DFT results

[r2SCAN+U+rVV10] cobalt oxide CoO₂ (R3̄m, rhombohedral): atomic volume = 9.9 Å3/atom [experiment: CoO2 (Cm): volume 10.12 Å³/atom (diffraction)]
[r2SCAN] Cd₃AsI₃ (Pm, monoclinic): formation energy per atom = -0.55 eV atom⁻¹
[r2SCAN] lithium calcium nitride LiCaN (Pnma, orthorhombic): magnetization M = 0.00 μB/atom
[r2SCAN+rVV10] Nb₃TeI₇ (P6₃mc, hexagonal): atomic volume = 32.2 Å3/atom
[PBE] NaCoPO₄ (Pc, monoclinic): formation energy per atom = -1.82 eV atom⁻¹
[PBE] B₄O₅S (C2, monoclinic): atomic volume = 26.7 Å3/atom
[r2SCAN] Mn₂AsF (P4/mmm, tetragonal): current spin polarization along the optimal direction = 6 %, maximum altermagnetic splitting ΔE_max = 3.11 eV, average AM spin splitting = 0.753 eV, energy gain of the most stable altermagnetic configuration over the lowest non-altermagnetic one = 38.2 meV per magnetic atom
[r2SCAN] magnesium osmium hydride Mg₃OsH₆ (P6₃/mmc, hexagonal): density ρ = 4.30 g/cc, energy relative to competing phases = 117 meV per atom, crystal binding energy relative to isolated atoms = 2.97 eV atom⁻¹
[r2SCAN] lithium iron fluoride LiFeF₄ (P2/c, monoclinic): formation energy per atom = -2.78 eV atom⁻¹
[PBE] intermetallic CsPb (Pm3̄m, cubic): magnetization M = 1.50 μB/atom
[HSE06] lithium gold selenide LiAuSe (Fddd, orthorhombic): calculated E_gap = 2.25 eV
[r2SCAN+rVV10] Ta₂CCl₂ (P3̄m1, trigonal): magnetization M = 0.00 μB/atom
[r2SCAN] NbV6Os (Pm-3): density ρ = 8.69 g/cc, crystal binding energy relative to isolated atoms = 5.41 eV atom⁻¹, DOS at EF = 0.96 per eV per atom
[HSE06] zinc hafnium oxide ZnHfO₃ (R3c, rhombohedral): formation energy per atom = -2.73 eV atom⁻¹
[PBE] intermetallic Ta₂Fe₃Co (P6₃/mmc, hexagonal): density ρ = 12.61 g/cc, energy relative to competing phases = 4 meV per atom, crystal binding energy relative to isolated atoms = 6.23 eV atom⁻¹, DOS at EF = 1.32 per eV per atom
[DD-r2SCANH with spin-orbit coupling] thallium tantalum oxide TlTaO₄ (Pnc2, orthorhombic): calculated E_gap = 3.78 eV